Calculated properties

trigonal Zr<sub>8</sub>In<sub>2</sub>C<sub>3</sub>N<sub>3</sub> (P-3m1, #164), neutral vacancy on the N sublattice (V<sub>N</sub>) (site 2 of 2), 48-atom cell, from the pure elements / HSE06 hybrid DFT (remark: doubtful: it includes the strain energy of another functional's geometry) / formation energy 4.11 eV
cubic Zn<sub>4</sub>P<sub>6</sub>N<sub>12</sub>O (I-43m, #217), substitutional In on the Zn site (In<sub>Zn</sub>), 1 in 8 / DFT-LDA / net spin moment of the cell 0.999 μB / largest spin moment on one atom 0.246 μB
hexagonal Ta<sub>2</sub>RuN<sub>3</sub> (P-62m, #189), (10-10) facet, 8.9 Å film / HSE06 hybrid DFT / density of states within about 0.2 eV of the Fermi level 0.304 states/eV per atom
InGa4As2Sb3 (R3m), P substituting for Sb (site 3 of 3), 1 in 9 / r2SCAN+SOC / density of states within about 0.4 eV of the Fermi level 0.020 states/eV per atom
In4GeS3 (Pmmn) / DFT (PBEsol) / volume 25.5 Å³ per atom
rhombohedral SrThCl<sub>6</sub> (R-3, #148), (10-10) facet, 9.8 Å film / SOGGA (remark: doubtful: it includes the strain energy of another functional's geometry) / surface energy 0.26 J/m²
tetragonal HfZrZn<sub>2</sub> (P4/mmm, #123), substitutional Nb on the Zr site (Nb<sub>Zr</sub>), 1 in 8 / HSE06 hybrid DFT / calculated gap between filled and empty levels 0.000 eV
monoclinic Co<sub>2</sub>Ge<sub>3</sub>O<sub>8</sub> (C2/m, #12), (1 1 0) facet, 14.7 Å film / PET-OMat-S (machine-learned potential) / surface energy 1.00 J/m²
InAl4BAs6 (P3m1) / r2SCAN meta-GGA / lattice constant a 3.976 Å / lattice constant c 19.57 Å
Zr2NiSi2 (C2/m), (010) surface, 3.9 Å film / r2SCAN meta-GGA / mean distance to the nearest neighbour 2.462 Å / distance between the film's outermost nuclei 2.347 Å / shortest distance between two atoms 2.324 Å
wolframite-type nickel molybdate, substitutional Al on the Ni site (Al<sub>Ni</sub>), 1 in 4 / HSE06 hybrid DFT (remark: not the ground state; doubtful) / calculated widest gap near the Fermi level 1.849 eV / calculated gap between filled and empty levels 0.745 eV / net spin moment of the cell 5 μB / largest spin moment on one atom 1.692 μB [experiment: undoped NiMoO4 (P2/c): band gap 1.7 eV (polycrystal, 295 K, optical reflectance edge)]
orthorhombic LaFeAl<sub>4</sub> (Pmma, #51), (0 0 1) facet, 13.8 Å film / HSE06 hybrid DFT / work function 3.05 eV
LaRh6Si3Sb (P-6m2), Ge substituting for Si, 1 in 9 / HSE06 hybrid DFT / substitution energy 0.44 eV
tetragonal TiFePt<sub>2</sub> (P4/mmm, #123), neutral Fe antisite on the Ti site (Fe<sub>Ti</sub>), 32-atom cell / r2SCAN-L (remark: doubtful) / density of states within about 0.4 eV of the Fermi level 0.509 states/eV per atom / spin polarisation near the Fermi level -67.21 % / net spin moment of the cell 20.72 μB / largest spin moment on one atom 3.126 μB
tetragonal Ba<sub>4</sub>Mg<sub>5</sub>La (P4/mmm, #123), neutral vacancy on the Ba sublattice (V<sub>Ba</sub>) (8-fold site), 40-atom cell / mTASK / density of states within about 0.4 eV of the Fermi level 0.856 states/eV per atom
triclinic MgZnSe<sub>2</sub> (P1, #1) / vdW-DF3-opt1 / calculated widest gap near the Fermi level 1.741 eV / calculated gap between filled and empty levels 1.741 eV
orthorhombic Ca<sub>2</sub>VO<sub>3</sub> (Immm, #71), substitutional N on the O site (N<sub>O</sub>) (site 1 of 2), 1 in 24 / r2SCAN meta-GGA / net spin moment of the cell 1 μB / largest spin moment on one atom 2.342 μB
triclinic Al<sub>3</sub>GaP<sub>4</sub>S<sub>12</sub>Se<sub>4</sub> (P1, #1) / PET-MAD-S 1.6+D3(BJ) (machine-learned potential) / formation energy -0.66 eV per atom
Zr4Cu3 (I4/mmm), (110) surface, 11.4 Å film / MACE-MPA-0 (machine-learned potential) / surface energy 1.52 J/m²
orthorhombic PbSi<sub>4</sub> (Imm2, #44) / DFT (PBEsol) / formation energy 0.23 eV per atom
monoclinic LaBiO<sub>4</sub> (C2/c, #15) / r2SCAN+D3(BJ)-ATM / calculated band gap 1.47 eV
monoclinic Mg<sub>6</sub>CrWN<sub>8</sub> (Cm, #8) / PET-OMat-S+D3(BJ) (machine-learned potential) / formation energy -0.92 eV per atom
tetragonal Ti<sub>2</sub>AlSn (P4/mmm, #123), substitutional Hf on the Ti site (Hf<sub>Ti</sub>), 1 in 16 / OFR2 (remark: doubtful: it includes the strain energy of another functional's geometry) / substitution energy 0.15 eV
trigonal KLiRhF<sub>6</sub> (P312, #149) / r2SCAN+D3(BJ) / largest spin moment on one atom 0.657 μB